Simulation summary

formula	space group	case	functional	theoretical E_gap [eV]	experiment
Li₂Ag₂MgBeSi₂S₈	P1, triclinic	-	r²SCANh	4.09	-
Li₃NiMnAlMo₂O₈	C222, orthorhombic	-	r²SCAN+U	2.48	-
NaSrHgCdGeBi	P2₁/m, monoclinic	-	r2SCAN	0.00	-
LaBiSbO₆	Cmc2₁, orthorhombic	-	r²SCAN+rVV10	1.45	-
Cu₅Si₂	Ibam, orthorhombic	-	r2SCAN	0.00	-
Na₄CdOF₄	P4/nmm, tetragonal	-	r2SCAN	1.04	-
BaMg2P2	Pnma	-	HSEsol	1.77	-
PbSnS3	Pnma	start: r²SCAN	GW (G0W0@r²SCAN)	1.79	band gap = 1.05 eV (orthorhombic)
HfTiSiO₆	P2₁2₁2, orthorhombic	-	HSE06	3.93	-
K4(S2)(CO3)	Amm2	-	r2SCAN	2.21	-
Ga2TeSe	R3m	-	G0W0 with spin-orbit coupling	1.38	GaTe0.5Se0.5 (alloy, monoclinic, C2/m): band gap = 1.8 eV (nanostructure, photoluminescence)
PdPt2Au	Pmmn	-	r2SCAN	0.00	-